- NbW in #67: PBEsol average DOS within approximately ±0.2 eV of the Fermi level 0.614 states/eV per atom, average Fermi velocity 6.335 10⁵ m/s, directionally averaged bare plasma frequency 7.235 eV, (ρλ)_avg over directions 7.375 10⁻¹⁶ Ω m²
- face-centered cubic Al, (110)-plane biaxial strain: +1%: r2SCAN average DOS within approximately ±0.2 eV of the Fermi level 0.369 states/eV per atom, average Fermi velocity 14.98 10⁵ m/s, directionally averaged bare plasma frequency 12.39 eV, (ρλ)_avg over directions 5.315 10⁻¹⁶ Ω m²; vs measured: unstrained Al (Fm-3m): plasma energy = 14.76 eV (Drude parameter), product of resistivity and mean free path = 7.6 10⁻¹⁶ Ω m² (single crystal, by Fuchs' model, residual resistivity against thickness)
- TaVCN in P3m1, on the lattice of TaNbCN: PW91 average DOS within approximately ±0.2 eV of the Fermi level 0.834 states/eV per atom, average Fermi velocity 2.469 10⁵ m/s, spin polarization around the Fermi energy -3.39 %, highest spin magnetic moment among all atomic sites 0.871 Bohr magnetons
- cubic ReO₃ in #221, (001)-plane biaxial strain: +1.2%: PBE (remark: doubtful) average DOS within approximately ±0.2 eV of the Fermi level 0.223 states/eV per atom
- C15 YPt₂, in the LaPt₂ lattice: PBEsol average DOS within approximately ±0.2 eV of the Fermi level 0.594 states/eV per atom, directionally averaged bare plasma frequency 3.634 eV, (ρλ)_avg over directions 17.03 10⁻¹⁶ Ω m²
- SrPb in Cmcm: LAK average DOS within approximately ±0.2 eV of the Fermi level 0.433 states/eV per atom
- Ru₂Al₃ in #139: LAK average DOS within approximately ±0.2 eV of the Fermi level 0.228 states/eV per atom
- purple plague (AuAl₂), biaxially strained by +2% in the (001) plane, cell otherwise fixed: AM05 average DOS within approximately ±0.2 eV of the Fermi level 0.304 states/eV per atom, average Fermi velocity 10.91 10⁵ m/s, E(ε) − E(0) 11.09 meV per atom, average in-plane stress (tensile positive) 4.635 GPa
- ZrNbCN in #156: r2SCAN average DOS within approximately ±0.2 eV of the Fermi level 0.176 states/eV per atom, average Fermi velocity 4.830 10⁵ m/s
- MoCo₂Al in #123: PBE average DOS within approximately ±0.2 eV of the Fermi level 0.468 states/eV per atom, average Fermi velocity 3.888 10⁵ m/s
- Li in #229, (001)-plane biaxial strain: +0.8%: LDA average DOS within approximately ±0.2 eV of the Fermi level 0.475 states/eV per atom, average Fermi velocity 8.234 10⁵ m/s, directionally averaged bare plasma frequency 6.854 eV, intraband plasma frequency ωp (E ∥ ab) 6.847 eV, c-axis unscreened plasma energy 6.866 eV, (ρλ)_avg over directions 8.952 10⁻¹⁶ Ω m²; vs measured: unstrained Li (Im-3m): plasma energy = 6.4 eV (by fitting optical data), plasma energy = 6.4 eV (Drude fit to optical data)
- C15 ZrZn₂ in #227, uniaxial strain ∥ [001]: -3%: PBEsol average DOS within approximately ±0.2 eV of the Fermi level 1.203 states/eV per atom, directionally averaged bare plasma frequency 3.754 eV, intraband plasma frequency ωp (E ∥ ab) 3.765 eV, c-axis unscreened plasma energy 3.730 eV, (ρλ)_avg over directions 9.677 10⁻¹⁶ Ω m², basal-plane ρλ 9.578 10⁻¹⁶ Ω m²